DFT results

Q: What does SOGGA11 give for HfZr3N4 (Pmmm)?
A: The elastic Debye temperature is 642.6 K.

Q: What does HSE12s give for Si5C3 (R3m) (+1% uniaxial strain along [0001])?
A: The density of states within about 0.2 eV of the Fermi level is 0.151 states/eV per atom.

Q: What does r2SCAN+rVV10 give for ordered InAl₀.₅Ga₀.₅BP₃ (P1)?
A: The volume is 18 Å³/atom.

Task: estimate the r2SCAN50 result for BaSr2Te3 (P-3m1).
Answer: calculated band gap 4.5 eV

Task: estimate the SCAN+rVV10 result for GaZnZrCa (F$\bar{4}$3m, no. 216).
Answer: volume 20 Å³/atom

Task: estimate the hybrid DFT (HSE06) result for Al$_2$In$_2$P$_3$As (P$\bar{4}$m2, no. 115) (+3% uniaxial strain along [110]).
Answer: lattice constant a 4.094 Å, lattice constant c 11.36 Å, density 3.939 g/cm³, mean distance to the nearest neighbour 2.469 Å, shortest distance from Al to its first shell of neighbours 2.409 Å and longest distance from Al to its first shell of neighbours 2.418 Å

Q: What does WC give for Ga$_3$Cs$_3$Sb$_2$AsH$_3$ (R3, no. 146)?
A: The energy of formation is -0.3 eV/atom.

Task: estimate the DFT-PBEsol result for BaSiN$_2$ (I$\bar{4}$2d, no. 122) (+2.4% biaxial strain in the (110) plane) (remark: without LO-TO splitting).
Answer: top optical phonon 958 cm-1

Task: estimate the r2SCAN+rVV10 result for CuAg$_2$SbTe$_4$ (I$\bar{4}$2m, no. 121) (+2% uniaxial strain along [100]).
Answer: volume 31 Å³/atom

Q: What does DFT-PBEsol give for D022 Ni$_3$Ta (I4/mmm, no. 139) (-1.2% biaxial strain in the (100) plane)?
A: The volume is 12 Å³/atom.
Measurements on unstrained Ni3Ta (I4/mmm) find a volume of 12.26 Å³/atom (diffraction).

Q: What does r2SCAN-L give for AgLiS (Cmme, no. 67)?
A: The mean electron mass is 0.55 m_e.

Task: estimate the HSE06+D3 result for HfRb$_2$I$_6$ (R$\bar{3}$, no. 148) (remark: without LO-TO splitting).
Answer: top optical phonon 151 cm-1

Q: What does DFT (r2SCAN) give for GaIr$_2$Mg (P4/mmm, no. 123)?
A: The lowest optical phonon at the zone centre (negative if imaginary) is 90.96 cm⁻¹.

Task: estimate the DFT (r2SCAN) result for RuNb$_2$ (I4/mmm, no. 139).
Answer: density 9.598 g/cm³, mean distance to the nearest neighbour 2.761 Å, lattice constant a 3.202 Å, lattice constant c 9.680 Å and mean distance from the Nb site to its 14 nearest neighbours 2.968 Å

Task: estimate the MACE-MPA-0 (machine-learned potential) result for A15 trivanadium silicide (+1.6% uniaxial strain along [111], other dimensions held) (remark: without LO-TO splitting).
Answer: top optical phonon 295 cm-1

Task: estimate the hybrid DFT (HSE06) result for Be$_4$Na$_4$As$_3$P (Imm2, no. 44).
Answer: longitudinal speed of sound in a polycrystal 5.844 km/s, transverse speed of sound in a polycrystal 3.590 km/s and elastic Debye temperature 447.4 K

Q: What does r2SCAN+D3(BJ) give for PtTiSe$_3$Te (P3m1, no. 156) (remark: without LO-TO splitting)?
A: The top optical phonon is 286 cm-1.

Task: estimate the hybrid DFT (HSE06) result for AlCdSiN$_3$ (P2$_1$, no. 4) (-1.5% biaxial strain in the (100) plane).
Answer: calculated band gap 3.3 eV

Task: estimate the DFT (r2SCAN) result for MoVSi$_3$Ge (Cm, no. 8) (+4.5% biaxial strain in the (100) plane, other dimensions held).
Answer: mean distance to the nearest neighbour 2.597 Å, shortest distance from V to its first shell of neighbours 2.623 Å and longest distance from V to its first shell of neighbours 2.729 Å

Task: estimate the r2SCAN+D3(BJ) result for SrCdCu₄O₆ (Pmm2).
Answer: volume 12 Å³/atom

Q: What does DFT (r2SCAN) give for CuNaS (P6$_3$/mmc, no. 194)?
A: The lattice constant a is 3.897 Å, the lattice constant c is 8.062 Å, the density is 3.714 g/cm³ and the mean distance to the nearest neighbour is 2.507 Å.

Q: What does DFT (r2SCAN) give for ScGd$_3$S (Pm$\bar{3}$m, no. 221)?
A: The density of states within about 0.2 eV of the Fermi level is 0.756 states/eV per atom, the spin polarisation near the Fermi level is -32.01 %, the shear modulus (Hill average) is 33.75 GPa, the Young's modulus (Hill average) is 84.13 GPa, the elastic constant C11 is 124.1 GPa and the elastic constant C12 is 20.85 GPa.

Task: estimate the DD-RSH-CAM result for La$_4$Ba$_2$SO$_7$ (R3m, no. 160) (+4.5% biaxial strain in the (0001) plane, other dimensions held).
Answer: calculated band gap 5.5 eV

Task: estimate the DFT-PBEsol result for BiLi$_6$Sb (P4/mmm, no. 123) (1 + 1 superlattice).
Answer: bulk modulus 32 GPa

Q: What does hybrid DFT (HSE06) give for full-Heusler FeCo$_2$Si?
A: The energy of formation is -0.6 eV/atom.
In the lab, it shows a formation enthalpy of -154 kJ/mol (powder, 298 K, high-temperature direct synthesis calorimetry).

Q: What does mBEEF give for NaAsTe$_2$ (R$\bar{3}$m, no. 166)?
A: The volume is 28 Å³/atom.

Task: estimate the DFT (r2SCAN) result for AlB$_4$N$_5$ (R3m, no. 160) (at 15 GPa) (remark: without LO-TO splitting).
Answer: top optical phonon 1311 cm-1

Task: estimate the r2SCAN+rVV10 result for FeNiS$_2$ (P$\bar{4}$m2, no. 115) (remark: doubtful).
Answer: energy of formation -0.5 eV/atom

Q: What does GFN1-xTB (tight binding) give for Al$_4$NP$_3$ (P$\bar{4}$m2, no. 115) (remark: without LO-TO splitting)?
A: The top optical phonon is 437 cm-1.

Task: estimate the AM05 result for ZnMg$_3$Se$_4$ (P$\bar{4}$3m, no. 215).
Answer: lowest optical phonon at the zone centre (negative if imaginary) 76.49 cm⁻¹

Q: What does hybrid DFT (HSE06) give for Cd2Ge2AsP3 (C2) (+2% uniaxial strain along [100])?
A: The lattice constant a is 12.62 Å, the lattice constant b is 5.747 Å, the lattice constant c is 5.824 Å, the density is 4.781 g/cm³, the mean distance to the nearest neighbour is 2.413 Å and the shortest distance from As to its first shell of neighbours is 2.432 Å.

Q: What does hybrid DFT (HSE06) give for AlBAsSb (Pmm2, no. 25) (-1% biaxial strain in the (001) plane)?
A: The calculated band gap is 0.0 eV.